Computed values

GGA-PBEsol run on dolomite-type CaB2SnO6 finished: calculated energy band gap = 3.92 eV
PW91 run on LuIn3 in Pm-3m finished: calculated energy band gap = 0.00 eV; vs experiment: band gap = 0 eV (a metal, no gap)
HSE run on hexagonal diamond Si, +1% uniaxial strain along [11-20] finished: calculated energy band gap = 0.84 eV; vs experiment: unstrained Si (4-layer polytype, P63/mmc): band gap = 1.2 eV (optical transmission)
rSCAN run on α-Sn in Fd-3m, +4.5% biaxial strain in the (001) plane, other dimensions held finished: calculated energy band gap = 0.00 eV; vs experiment: unstrained Sn (α, Fd-3m): band gap = 0.0 eV (0 K)
HSE run on VFeSb in F-43m, at 8 GPa finished: calculated energy band gap = 1.37 eV
GGA-PBE run on V3Ge in Pm-3n, on the lattice of V3Sn finished: calculated energy band gap = 0.00 eV; vs experiment: unstrained V3Ge (Pm-3n): band gap = 0 eV (a metal, no gap)
GGA-PBEsol run on ScAgSe2 in P-3m1, -0.75% biaxial strain in the (0001) plane finished: calculated energy band gap = 0.33 eV
GW (G0W0@PBE) run on BN in F-43m, -2% uniaxial strain along [110] finished: calculated energy band gap = 5.88 eV; vs experiment: unstrained BN (cubic, F-43m): band gap = 6.1 eV